First-principles data

HSE06 hybrid DFT predicts that orthorhombic HoFeO3 (structure from r2SCAN relaxation) (remark: on the structure from r²SCAN, of the electrons alone, at long wavelengths) has an optical refractive index of 2.23 and a Δn of 0.0546. Experimentally, it has a size of the birefringence of 0.042 (orthorhombic perovskite, at 633 nm).
revTPSS predicts that anglesite (PbSO4) has a lattice constant a of 8.500 Å, a lattice parameter b of 5.400 Å and a unit-cell parameter c of 6.995 Å. As measured, PbSO4 (Pnma) has a = 8.48 Å (synchrotron powder XRD, on the paper's own axes).
DFT-LDA gives PbFeO(BO3) in Pnma, No. 62 a spin moment at the Fe site of 0.76 μ_B.
HSE06+D3 gives antifluorite Mg2Sn in Fm-3m, No. 225 a C33 of 94.9 GPa, a C44 of 43.7 GPa and a C66 of 43.7 GPa. Experiment gives it a C44 of 36.6 GPa.